{"formula": "Ba3Ti2O7", "sg": "Imm2", "case": "-1% (010) biaxial strain", "xc": "DFT (r2SCAN)", "a-axis length [Å]": 3.961, "lattice parameter b [Å]": 21.47, "unit-cell parameter c [Å]": 3.999, "crystal density [g/cc]": 6.053, "average nearest-neighbour interatomic distance [Å]": 2.162, "distance from barium to the closest atom in its first coordination shell [Å]": 2.751}
{"formula": "Zr3Se2Te4", "sg": "P-3m1", "xc": "rVV10", "a-axis length [Å]": 3.934, "unit-cell parameter c [Å]": 19.78, "crystal density [g/cc]": 5.901, "average nearest-neighbour interatomic distance [Å]": 2.867}
{"formula": "AuCuBr6", "sg": "R-3", "xc": "DFT (r2SCAN)", "a-axis length [Å]": 6.570, "unit-cell parameter c [Å]": 17.25, "crystal density [g/cc]": 5.715, "average nearest-neighbour interatomic distance [Å]": 2.541}
{"formula": "PbSiGe2", "sg": "Pmm2", "case": "+1.5% (001) biaxial strain", "xc": "DFT (r2SCAN)", "a-axis length [Å]": 4.233, "lattice parameter b [Å]": 4.236, "unit-cell parameter c [Å]": 11.88, "crystal density [g/cc]": 5.935, "average nearest-neighbour interatomic distance [Å]": 2.533, "distance from silicon to the closest atom in its first coordination shell [Å]": 2.477}
{"formula": "In4Al3P5As2", "sg": "R3m", "case": "pressure: 4 GPa", "xc": "hybrid DFT (HSE06)", "a-axis length [Å]": 4.012, "unit-cell parameter c [Å]": 68.98, "crystal density [g/cc]": 4.377, "average nearest-neighbour interatomic distance [Å]": 2.415, "distance from phosphorus to the closest atom in its first coordination shell [Å]": 2.324, "largest P–ligand distance in the first coordination shell [Å]": 2.521}
{"formula": "TlSe-type thallium indium ditelluride", "xc": "DFT (r2SCAN)", "a-axis length [Å]": 8.658, "unit-cell parameter c [Å]": 7.281, "crystal density [g/cc]": 6.991, "average nearest-neighbour interatomic distance [Å]": 3.035, "distance from tellurium to the closest atom in its first coordination shell [Å]": 2.833, "largest Te–ligand distance in the first coordination shell [Å]": 2.833, "experiment": "a = 8.494, c = 7.181 Å (diffraction)"}
{"formula": "zinc silicate-II", "case": "ε_[001] = -3%, uniaxial", "xc": "DFT (PBEsol)", "a-axis length [Å]": 7.117, "unit-cell parameter c [Å]": 6.244, "crystal density [g/cc]": 4.680, "average nearest-neighbour interatomic distance [Å]": 1.735, "distance from zinc to the closest atom in its first coordination shell [Å]": 1.958, "largest Zn–ligand distance in the first coordination shell [Å]": 1.961, "experiment": "unstrained Zn2SiO4 (I-42d): a = 7.007, c = 6.464 Å (diffraction structure refinement); unstrained Zn2SiO4 (willemite, R-3): density 3.9 g/cm³"}
{"formula": "calcium borophosphate", "sg": "P3_121", "xc": "DFT (r2SCAN)", "a-axis length [Å]": 6.626, "unit-cell parameter c [Å]": 6.727, "crystal density [g/cc]": 3.153, "average nearest-neighbour interatomic distance [Å]": 1.589, "experiment": "a = 6.68, c = 6.612 Å (diffraction), density 3.106 g/cm³ (hexagonal)"}
{"formula": "In4S2Se3Te", "sg": "Pm", "case": "pressure: 4.5 GPa", "xc": "r2SCAN+D3(BJ)", "a-axis length [Å]": 6.798, "lattice parameter b [Å]": 3.859, "unit-cell parameter c [Å]": 9.061, "crystal density [g/cc]": 6.203, "average nearest-neighbour interatomic distance [Å]": 2.582, "distance from selenium to the closest atom in its first coordination shell [Å]": 2.564}
{"formula": "V6Ru7", "sg": "R-3m", "case": "ε_[0001] = -1.5%, uniaxial", "xc": "DFT (r2SCAN)", "a-axis length [Å]": 4.791, "unit-cell parameter c [Å]": 26.24, "crystal density [g/cc]": 9.677, "average nearest-neighbour interatomic distance [Å]": 2.488, "distance from ruthenium to the closest atom in its first coordination shell [Å]": 2.371, "largest Ru–ligand distance in the first coordination shell [Å]": 3.013}
{"formula": "VMn3Se6", "sg": "R-3", "case": "+1.6% (0001) biaxial strain", "xc": "DFT (r2SCAN)", "a-axis length [Å]": 6.545, "unit-cell parameter c [Å]": 17.23, "crystal density [g/cc]": 5.372, "average nearest-neighbour interatomic distance [Å]": 2.563, "distance from selenium to the closest atom in its first coordination shell [Å]": 2.555, "largest Se–ligand distance in the first coordination shell [Å]": 2.642}
{"formula": "In3BP4", "sg": "Imm2", "case": "+2.4% (001) biaxial strain", "xc": "DFT (r2SCAN)", "a-axis length [Å]": 3.917, "lattice parameter b [Å]": 12.24, "unit-cell parameter c [Å]": 7.830, "crystal density [g/cc]": 4.240, "average nearest-neighbour interatomic distance [Å]": 2.306, "distance from phosphorus to the closest atom in its first coordination shell [Å]": 1.786}
{"formula": "Zr2FeRh", "sg": "Cmmm", "xc": "DFT (r2SCAN)", "a-axis length [Å]": 6.505, "lattice parameter b [Å]": 12.93, "unit-cell parameter c [Å]": 3.249, "crystal density [g/cc]": 8.293, "average nearest-neighbour interatomic distance [Å]": 2.794, "minimum pair distance r_min around Rh sites [Å]": 2.819}
{"formula": "PdPt2NiGe2", "sg": "P3m1", "xc": "DFT (r2SCAN)", "a-axis length [Å]": 4.008, "unit-cell parameter c [Å]": 6.501, "crystal density [g/cc]": 12.86, "average nearest-neighbour interatomic distance [Å]": 2.452, "distance from platinum to the closest atom in its first coordination shell [Å]": 2.475, "largest Pt–ligand distance in the first coordination shell [Å]": 2.985}
{"formula": "vanadium", "sg": "Im-3m", "case": "-2% (111) biaxial strain", "xc": "DFT (r2SCAN)", "a-axis length [Å]": 2.975, "crystal density [g/cc]": 6.438, "average nearest-neighbour interatomic distance [Å]": 2.547, "distance from vanadium to the closest atom in its first coordination shell [Å]": 2.547, "largest V–ligand distance in the first coordination shell [Å]": 2.663, "ε⊥ (normal to the (111) plane) [%]": 3.053, "experiment": "unstrained V (Im-3m): density 6.1 g/cm³ (293 K); unstrained V (bcc, Im-3m): a = 3.04 Å (298 K)"}
{"formula": "Ca2Pd3O5", "sg": "Cmmm", "case": "pressure: 15 GPa", "xc": "DFT (r2SCAN)", "a-axis length [Å]": 3.995, "lattice parameter b [Å]": 19.63, "unit-cell parameter c [Å]": 2.926, "crystal density [g/cc]": 6.937, "average nearest-neighbour interatomic distance [Å]": 2.064, "⟨d⟩ from the Ca site to its 8 NNs [Å]": 2.435}